Computed values

- SrSn<sub>2</sub>As<sub>2</sub> (space group R-3m): r2SCAN mean atomic volume 28 A^3/atom; vs experiment: volume 27.27 Å³/atom (diffraction)
- Y<sub>2</sub>ThRu<sub>6</sub> (space group C2/c): r2SCAN energy relative to competing phases 24 meV atom⁻¹
- ordered Ge<sub>0.75</sub>Si<sub>0.25</sub>O<sub>2</sub> (space group P-42<sub>1</sub>m), (100) face: r2SCAN γ<sub>surf</sub> 1.2 J/m2
- PdS (space group P6<sub>3</sub>/mmc): r2SCAN mean atomic volume 16 A^3/atom; vs experiment: PdS (P42/m): volume 17.07 Å³/atom (diffraction)
- Cs<sub>2</sub>Ag<sub>3</sub>GaTe<sub>4</sub> (space group Ibam): r2SCAN+rVV10 net magnetization 0.0 μ_B/atom
- NbTe<sub>3</sub> (space group Cmcm): r2SCAN+rVV10 net magnetization 0.0 μ_B/atom
- Ga<sub>4</sub>SnGeTe<sub>2</sub> (space group I-42m): r2SCAN+rVV10 K<sub>0</sub> 51 GPa
- HfTeS (space group P2/m), temperature: 600: scattering in proportion to the density of states in r2SCAN with spin-orbit coupling thermopower of the undoped material at 600 K with DOS-proportional scattering 103 μV/K